formula	space group	case	experiment	theory	remark	result
carborundum	P6_3/mmc, #194	at 2 GPa	-	GFN1-xTB (tight binding)	-	lowest zone-centre optic mode frequency (negative when imaginary) 60.29 1/cm
wurtzite SiGe	P63mc	-	Si0.5Ge0.5 (alloy, amorphous): optical gap 1.43 eV (film, hydrogenated a-Si,Ge:H, about 50 at.% Ge, magnetron sputtered, Tauc plot)	PBE0@PBE	-	calculated energy band gap 1.58 eV
ReRu9	P-6m2, #187	+1% biaxial strain in the (0001) plane	-	MACE-MPA-0 (machine-learned potential)	-	volume per atom 14.2 Å^3/atom
γ-trigermanium tetranitride	-	-	Ge3N4 (phase not stated): formation enthalpy -63 kJ/mol, or -0.0933 eV/atom	r2SCAN	-	E_f -0.06 eV per atom
MgCd2PAs	P3m1, #156	-	-	PBE	-	calculated energy band gap 0.17 eV
AlRe3	Fm-3m, #225	-	-	r2SCAN	-	calculated energy band gap 0.00 eV
ordered AlP0.25As0.75	Pmm2, #25	+3% biaxial strain in the (001) plane	-	PBEsol+D3(BJ)	-	hole eff. mass (directional harmonic avg.) 0.248 m₀; energy difference ΔE with respect to the unstrained lattice 12.83 meV/atom; average in-plane stress (tensile positive) 3.075 GPa
ordered MoS0.5Se1.5	P-6m2, #187	-0.5% biaxial strain in the (0001) plane	-	SCAN	-	hole eff. mass (directional harmonic avg.) 1.131 m₀
Mo6PbSe4S4	P-1, #2	-	-	PBE	-	volume per atom 20.6 Å^3/atom
InGa2AlO6	R3	-	-	PBE0@PBE	-	calculated lowest direct bandgap 5.257 eV
α-cristobalite silicon(IV) oxide	P4_12_12, #92	+2.25% shear strain between [110] and [001]	-	non-SCC DFTB (tight binding)	-	lowest zone-centre optic mode frequency (negative when imaginary) 30.62 1/cm
Chevrel-phase Mo6PbS8	-	-	volume 18.63 Å³/atom (diffraction)	LDA	-	volume per atom 17.9 Å^3/atom
InGa2Al3N6	P3m1, #156	-1.6% biaxial strain in the (10-10) plane	-	PBE0	-	calculated energy band gap 3.20 eV
InNbO4	I41md	at 15 GPa	-	PET-OMAD-S (machine-learned potential)	-	enthalpy relative to the Cmmm phase 14.75 meV/atom
ordered GeTe0.5Se0.5	R3m, #160	-2% biaxial strain in the (0001) plane	-	PBEsol	-	lattice parameter along the a axis 3.965 angstrom; unit-cell parameter c 41.44 angstrom; mass density 6.213 g/cm3; mean nearest-neighbor separation 2.720 angstrom; shortest Ge–neighbor distance in the first coordination shell 2.653 angstrom; longest Ge bond length in the first coordination shell 3.096 angstrom
Mg3Pb3Zn2S8	C2/m, #12	-	-	PBEsol	doubtful: the cell isn't fully relaxed	volume per atom 20.9 Å^3/atom
Cr2VTe4	C2/m, #12	-3% biaxial strain in the (001) plane	-	MACE-MPA-0 (machine-learned potential)	-	volume per atom 23.4 Å^3/atom
KNbO3	Pm-3m	-1.2% uniaxial strain along [111]	unstrained KNbO3 (P4mm): volume 12.98 Å³/atom (diffraction)	PBE	-	volume per atom 12.9 Å^3/atom
ordered Cd0.625Zn0.375Te	Cm, #8	-	-	Stillinger-Weber (force field)	without LO-TO splitting	highest optical phonon frequency at Γ 261 1/cm
ReVS4	P-3m1, #164	-	-	PBE+D3(BJ)	-	calculated energy band gap 0.00 eV
MgCdZnO3	P3m1, #156	-	-	PBE	-	calculated energy band gap 1.15 eV
Cu3Ag3Sn2	P4mm, #99	-3% biaxial strain in the (001) plane	-	r2SCAN	-	lattice parameter along the a axis 3.193 angstrom; unit-cell parameter c 13.02 angstrom; mass density 9.403 g/cm3; mean nearest-neighbor separation 2.721 angstrom; shortest Sn–neighbor distance in the first coordination shell 2.788 angstrom; longest Sn bond length in the first coordination shell 3.806 angstrom
VMoN2	P6_3/mmc, #194	+1.6% biaxial strain in the (0001) plane	-	PBE	-	near-Fermi-level density of states (DOS, window half-width ≈ 0.2 eV) 0.330 states/eV per atom; energy difference ΔE with respect to the unstrained lattice 9.995 meV/atom; average in-plane stress (tensile positive) 10.53 GPa
LiPOS	P3m1, #156	-	-	PBEsol	-	calculated lowest direct bandgap 1.628 eV
TiNiSi	F-43m	-2.4% biaxial strain in the (110) plane	unstrained TiNiSi (Pnma): volume 13.19 Å³/atom (diffraction)	PET-MAD-S 1.6 (machine-learned potential)	-	volume per atom 13.6 Å^3/atom
Ge3SSeTe	Imm2	-	-	PET-OMat-S (machine-learned potential)	without LO-TO splitting	highest optical phonon frequency at Γ 231 1/cm
Mg2ZnO3	C2/m, #12	-3% biaxial strain in the (010) plane, other dimensions held	-	PBEsol	-	hole eff. mass (directional harmonic avg.) 1.293 m₀; energy difference ΔE with respect to the unstrained lattice 23.37 meV/atom; average in-plane stress (tensile positive) -13.80 GPa
LaYAl2O6	P4/mmm	-	-	HSE06	-	calculated energy band gap 4.55 eV
CsAlSiO4	Pna2_1, #33	-	-	PBEsol	-	E_f -2.86 eV per atom
La2AuGe3Si3	Amm2	-	-	SevenNet-0 (machine-learned potential)	-	E_f -0.43 eV per atom
La2RuAlO6	I4/m, #87	-1.2% uniaxial strain along [001]	-	MACE-MPA-0 (machine-learned potential)	-	volume per atom 11.9 Å^3/atom
TiSiO4	P2/c	at 4 GPa	-	rVV10	doubtful	hole eff. mass (directional harmonic avg.) 1.649 m₀